According to MS-B86bl, Sr2MgAu intermetallic (space group R3m, No. 160) has a ΔHf of -0.4 eV per atom.
According to r2SCAN+SOC, YRhPtAu (space group Pmmm) has a ΔHf of -0.8 eV per atom.
At the r2SCAN meta-GGA level, Ti3Rh (space group Fm-3m) (remark: not the ground state; doubtful: the cells may be in different spin or electronic states, so their differences needn't come from the stated change) shows a ΔHf of -0.4 eV per atom.
According to HSE06 hybrid DFT, YNi4Sn intermetallic (space group Cmmm, No. 65) has a ΔHf of -0.4 eV per atom.
At the MACE-MPA-0 (machine-learned potential) level, Ni2CuAl intermetallic (space group I4/mmm, No. 139) shows a ΔHf of -0.4 eV per atom. Experiment gives Ni2CuAl (alloy, Pm-3m) a formation enthalpy of -155.6 kJ/mol, or -0.4032 eV/atom (high-temperature direct reaction calorimetry).
According to r2SCAN meta-GGA, the rhodium palladium platinum oxide Rh3PdPt2O6 (space group C2/m, No. 12) has a ΔHf of -0.7 eV per atom.
At the optB88-vdW level, NbSe2 (space group P63/mmc) shows a ΔHf of -0.9 eV per atom.
According to r2SCAN meta-GGA, LiNbO3-type MgTiO3 (space group R3c) has a ΔHf of -3.2 eV per atom. In the lab, MgTiO3 (R-3) shows a formation enthalpy of -1571.1 kJ/mol, or -3.2567 eV/atom (298 K).
At the HSE06 hybrid DFT level, the indium aluminum arsenide InAl2As3 (space group P3m1, No. 156) (remark: doubtful: it includes the strain energy of another functional's geometry) shows a ΔHf of -0.5 eV per atom.
At the DFT (PBEsol) level, MgCd3F8 (space group Immm) shows a ΔHf of -2.5 eV per atom.
At the WC level, the hafnium tantalum oxide Hf3TaO (space group Pm-3m, No. 221) shows a ΔHf of -1.0 eV per atom.
According to DFT (PBEsol), ZrGe2 (space group Fddd) has a ΔHf of -0.6 eV per atom.
At the r2SCAN meta-GGA level, SrCd2PbTeSe3 (space group Pm) shows a ΔHf of -1.0 eV per atom.
According to r2SCAN+SOC, Li2AuAs (space group P63/mmc) has a ΔHf of -0.6 eV per atom.
At the DFT (PBEsol) level, C6Mn2P6Ru (space group P-31m, No. 162) (remark: not the ground state) shows a ΔHf of 1.2 eV per atom.
At the HSE06 hybrid DFT level, Bi2Cd2GeP2Si (space group C2, No. 5) shows a ΔHf of 0.0 eV per atom.